First-principles data

When ordered BeSn$_{0.5}$Ge$_{0.5}$BiAs [C2] is calculated with SG4, the volume is 24 A^3/atom.

When Sc2SnO5 [Cmc21] is calculated with HSE12, the volume is 12 A^3/atom.

When tetragonal SrCuO$_{2}$ (+3.6% [110] uniaxial strain) is calculated with MACE-MPA-0 (machine-learned potential), the volume is 14 A^3/atom.

Experiment gives WIr (Pmma) a volume of 14.78 Å³/atom (diffraction). When WIr [P4/mmm] is calculated with r2SCAN+rVV10, the volume is 15 A^3/atom.

When PdTe5 [P2/m] is calculated with HISS+SOC, the volume is 29 A^3/atom.

When PbTe (Fm-3m) is measured, the volume is 33.60 Å³/atom (diffraction). We ran GFN1-xTB (tight binding) on B1 PbTe and found that its volume is 30 A^3/atom.

We ran r²SCAN on ZnTiGa$_{2}$ [P4/mmm] and found that its volume is 15 A^3/atom.

We ran PBEsol+D3(BJ) on B$_{4}$AsN$_{3}$ [P$\bar{4}$3m] and found that its volume is 8 A^3/atom.